DFT results

According to HSE06, CaC2-type BaC2 has an electronic permittivity of 3.23, a lowest optical vibration at Γ of 156 cm⁻¹ and a highest vibration at Γ, with the longitudinal shift of 1923 cm⁻¹.
At the HSE06 level, MoSe2 (P31m) shows a calculated least direct gap of 1.08 eV. In experiments on MoSe2 (2H, P63/mmc), the smallest direct gap is 1.69 eV (single crystal, 77 K, A exciton series limit, E perpendicular to c, exciton absorption series).
According to r²SCAN, yellow TlI (remark: without LO-TO splitting) has a top optical phonon of 66 cm⁻¹.
At the r²SCAN+rVV10 level, Ba3LaP3 (R3c) shows a net moment of 0.00 μB per atom.
According to HSE06, BSBr (Cc) has a calculated least direct gap of 3.43 eV.
According to r²SCAN, AcTeBr (Pmmn) has a net moment of 0.00 μB per atom.
At the r²SCAN+D4 level, GeSbCl (Pnnm) shows a density of 4.41 g/cm³.
According to r²SCAN, Li2N (Fm-3m) has a density of 1.66 g/cm³, an energy above competing phases of 287 meV/atom, a cohesive energy of 2.79 eV/atom and a states at Fermi level of 0.40 per eV per atom.
At the GGA-PBEsol level, HfPd5 (P-62m) shows a logarithmic mean energy of the phonons that couple of 15.0 meV and a product of λ and the phonons' mean square energy of 29 meV².
At the r²SCAN+rVV10 level, Cs2LiVO4 (Cmc2_1) shows a volume of 18.4 Å³ per atom. As measured, it has a volume of 19.02 Å³/atom (diffraction).
According to r²SCAN+rVV10 with independent particles and HSE06's gap, Na2S (P6_3/mmc) has an electronic permittivity by independent particles of 3.82, a Abbe number of 14.3, a spread of the onset of absorption between polarisations of 0.78 eV, a limiting solar efficiency of a film 500 nm thick of 5.2 % and an absorption coefficient at 589 nm of 0.00 per μm.
At the a fit to the RPA's screening (on r²SCAN's bands) level, Cd3AsBr3 (Pm) shows an inverse range of the screening of 1.14 Å⁻¹.
At the GGA-PBEsol level, Zr3NbGa2 (P-3m1) shows a logarithmic mean energy of the phonons that couple of 15.7 meV, a London penetration depth without defects of 76 nm, a coherence length without defects of 56 nm, a spread of the superconducting gap over the Fermi surface of 49 % and a product of λ and the phonons' mean square energy of 202 meV².
At the r²SCAN+rVV10 with independent particles and G0W0's gap, at 589 nm level, CsGeBr2Cl (Cmcm) (gap: G0W0, wavelength: 589, thickness: 500) shows a refractive index at 589 nm, if that lies below the direct gap of 2.09 and a birefringence at 589 nm, if that lies below the direct gap of 0.084.
At the r²SCAN level, tetradymite Bi2Te2S shows a volume of 33.3 Å³ per atom. Experiment gives it a volume of 32.48 Å³/atom (diffraction).
According to r²SCAN+rVV10, TlFe3Te3 (P6_3/m) (treated as non-magnetic) has an energy of formation of 0.21 eV per atom.
At the r²SCAN level, ScSiCl (P4/nmm) shows an energy of formation of -1.38 eV per atom.
At the r²SCAN level, NbReSi (P-62m) shows an energy of formation of -0.56 eV per atom.
At the r²SCAN level, Na3TmHg2Pb2 (P4/mmm) shows a density of 8.36 g/cm³, an energy above competing phases of 18 meV/atom and a states at Fermi level of 0.40 per eV per atom.
According to r²SCAN, LiCaPdH3 (P6_3/mmc) has a net moment of 0.00 μB per atom.
According to GGA-PBEsol, HfTi2O (Cmmm) has a net moment of 0.00 μB per atom.
At the r²SCAN+rVV10 level, CsCl-type TlBr (Pm-3m) shows a density-of-states mass of the electrons of 0.44 mₑ, an electron mass in the lightest direction of 0.22 mₑ, an electron mass in the heaviest direction of 0.22 mₑ, an electrons' distance to the next band at their edge of 4.01 eV, a density-of-states mass of the holes of 0.84 mₑ and a hole mass in the lightest direction of 0.42 mₑ. Experimentally, it has an electron mass of 0.525 m_e (CsCl structure, polaron mass, R point) and a hole mass of 0.7 m_e (cubic, polaron).
According to PBEsol with the coupling to phonons, ZrNb2MoN4 (P-6m2) has a Sommerfeld coefficient γ of 8.93 mJ/(mol K²).
At the r²SCAN level, TlAsTe2 (Cc) shows an energy of formation of -0.13 eV per atom.